Calculated properties

Electrons in perovskite BaZrS3 in Pnma was studied in r2SCAN + SOC, where its 900 K Seebeck coefficient when doped to 1e+18 carriers per cubic centimeter equals -684 μV K⁻¹, its 900 K Seebeck coefficient when doped to 1e+19 carriers per cubic centimeter equals -488 μV K⁻¹, its 900 K Seebeck coefficient when doped to 1e+20 carriers per cubic centimeter equals -293 μV K⁻¹ and its 900 K Seebeck coefficient when doped to 1e+21 carriers per cubic centimeter equals -112 μV K⁻¹. SnBa₄Te₅ in I4, #79 was studied in r2SCAN and r2SCAN+rVV10 (remark: signs depend on the cell's orientation), where its Pockels tensor component r33 (electronic part) equals -3.99 pm/V, its Pockels tensor component r51 (electronic part) equals -0.84 pm/V, its Pockels tensor component r13 (electronic part) equals -0.80 pm/V and its Pockels tensor component r41 (electronic part) equals 0.00 pm/V. RbTbCdTe3 in Cmcm was studied in r2SCAN+rVV10, where its upper limit of the phonon spectrum equals 173 cm⁻¹, its highest zone-center longitudinal optical phonon frequency equals 173 cm⁻¹, its arithmetic mean of the phonon frequencies equals 91 cm⁻¹, its Debye temperature from the mean phonon frequency equals 174 K, its largest gap in the phonon spectrum equals 0 cm⁻¹ and its zero-point energy equals 16.9 meV/atom. Within r2SCAN + SOC, PbAgEr in P6̄2m, #189 (remark: The undoped crystal's own electrons and holes change the coefficient by 10 μV/K or more up to 10²⁰ per cm³ at 300 K, up to 10²¹ at 600 K and up to 10²¹ at 900 K, and the second set's often at heavier doping and lower temperature too. Those values, of which some even have their sign reversed, hang on the overlap, and on giving electrons and holes the same relaxation time. r2SCAN can close a real gap. In the DFT code and without spin-orbit coupling, HSE06 gives these bands no gap) is found to have an intrinsic σ/τ along the a axis at 300 K of 25 ×10¹⁸ per Ω m s, an intrinsic σ/τ along the a axis at 600 K of 25 ×10¹⁸ per Ω m s, an intrinsic σ/τ along the a axis at 900 K of 26 ×10¹⁸ per Ω m s, an intrinsic c-axis conductivity normalised by the relaxation time τ at 300 K of 65 ×10¹⁸ per Ω m s, an intrinsic c-axis conductivity normalised by the relaxation time τ at 600 K of 70 ×10¹⁸ per Ω m s and an intrinsic c-axis conductivity normalised by the relaxation time τ at 900 K of 78 ×10¹⁸ per Ω m s. Within r²SCAN, TaMnRuSn in F-43m is found to have a high-frequency dielectric constant ε_∞ of 26.6, an ε_ionic of 32.6, an index of refraction (n) of 5.16, a birefringence δ of 0.000, a sub-gap reflectivity R of 0.456 and an electronic part of the polarisability (α_el) of 13.0 Å³ per formula unit. Within r²SCAN, Be2GeSiP4 in I-4 (at 300 K) is found to have a single-grain lattice thermal conductivity κ_l (a axis, 100 nm grain) of 19 W m-1 K-1, a single-grain lattice thermal conductivity κ_l (b axis, 100 nm grain) of 19 W m-1 K-1 and a lattice thermal conductivity along the c axis within a single 100 nm grain of 16 W m-1 K-1. Within r²SCAN, ScYCF₂ in P3m1, #156 is found to have a largest linear electro-optic coefficient of 4.10 pm/V, a (n³r)_max of 79.3 pm/V and a highest n³r normalized by the relative permittivity in the field direction of 2.69 pm/V. Within HSE, ScLaO₃ in R3̄c, #167 is found to have a high-frequency dielectric constant ε_∞ of 4.35, an index of refraction (n) of 2.08, a birefringence δ of 0.085, a sub-gap reflectivity R of 0.124 and an electronic part of the polarisability (α_el) of 8.37 Å³ per formula unit. When ScLaO3 (Pnma) is measured, the refractive index is 2.11 (film, ellipsometry at 400 nm). Within r2SCAN + SOC, p-type transport in Sr₃InB₃O₉ in R3̄, #148 (remark: The holes are so heavy that they may hop rather than move in bands, which the calculation assumes) is found to have a 600 K Seebeck coefficient when doped to 1e+18 carriers per cubic centimeter of 842 μV K⁻¹, a 600 K Seebeck coefficient when doped to 1e+19 carriers per cubic centimeter of 644 μV K⁻¹, a 600 K Seebeck coefficient when doped to 1e+20 carriers per cubic centimeter of 445 μV K⁻¹ and a 600 K Seebeck coefficient when doped to 1e+21 carriers per cubic centimeter of 243 μV K⁻¹. Within r2SCAN+U and HSE06, MnZn₃O₄ in Pmn2₁, #31 is found to have a ν of the strongest IR band of 371 cm⁻¹, a highest infrared intensity among the vibrational modes of 1389 km/mol, an IR intensity summed over all modes of 4129 km/mol and an ω_LO,max of 584 cm⁻¹. MgZnS2 in P-4m2 was studied in r²SCAN, where its high-frequency dielectric constant ε_∞ equals 4.53, its ε_ionic equals 2.88, its index of refraction (n) equals 2.13, its birefringence δ equals 0.030, its sub-gap reflectivity R equals 0.130 and its electronic part of the polarisability (α_el) equals 10.9 Å³ per formula unit. Within HSE06 + SOC, holes in LiSr2Si3 in Fddd is found to have a 300 K Seebeck coefficient when doped to 1e+18 carriers per cubic centimeter of 53 μV K⁻¹, a 300 K Seebeck coefficient when doped to 1e+19 carriers per cubic centimeter of 73 μV K⁻¹, a 300 K Seebeck coefficient when doped to 1e+20 carriers per cubic centimeter of 127 μV K⁻¹ and a 300 K Seebeck coefficient when doped to 1e+21 carriers per cubic centimeter of 40 μV K⁻¹.